formula  symmetry  case  functional  calculated E_g [eV]  measured
ordered Ga0.8Al0.2P  R3m, rhombohedral  shear strain of +6.75% between the [11-20] and [1-100] directions  HSE06  1.72  -
ordered Sn0.625Ge0.125Si0.25  Cm, monoclinic  -  LDA  0.00  -
RuIrGeSi  P4mm  +0.5% biaxial strain in the (001) plane  optB88-vdW  0.00  -
ordered Sc0.75Al0.25N  Cmmm, orthorhombic  -  GW (G0W0@PBE)  0.98  -
PbCsBr2Cl  P4/mmm, tetragonal  +0.8% equibiaxial strain in (100)  PBEsol  1.52  unstrained PbCsBr2Cl (phase not stated): band gap = 2.57 eV (polycrystal)
YAl3N4  Pm  -  HSE06@PBE  3.41  -
GeSb2Te4  -  2D sheet, uniaxial strain of +2% parallel to the shortest primitive vector, no Poisson relaxation  PBEsol+SOC  0.40  -
PbCoOSe  Cmcm  -  PBEsol  0.00  -
Zn3SeTe2  P3m1, trigonal  -  PBEsol  0.58  -
Sn3SiGe5C9  P31m, trigonal  (0001) in-plane biaxial strain of +2%, no out-of-plane cell relaxation  HSE06@PBE  2.08  -
gamma-Ag3SI  -  -  HSE06@PBE  1.38  Ag3SI (β, Pm-3m): optical gap = 1.11 eV (298 K, annealed, photoacoustic spectroscopy)
Ruddlesden-Popper PbBa2O4  I4/mmm, tetragonal  under 20 GPa  PBE  1.70  PbBa2O4 (I4/mmm) at ambient pressure: band gap = 1.45 eV (powder, diffuse reflectance)